Simulation summary

TiReS₄ (P6̄m2, hexagonal) was studied in rev-vdW-DF2, where its mean atomic volume equals 18 Å³/atom. Within SevenNet-l3i5 (machine-learned potential), NiAl (R3̄m, rhombohedral) (biaxial ε∥ = +1.5%, (0001) plane) is found to have a mean atomic volume of 13 Å³/atom. In experiments on unstrained NiAl (Pm-3m), the volume is 11.96 Å³/atom (diffraction).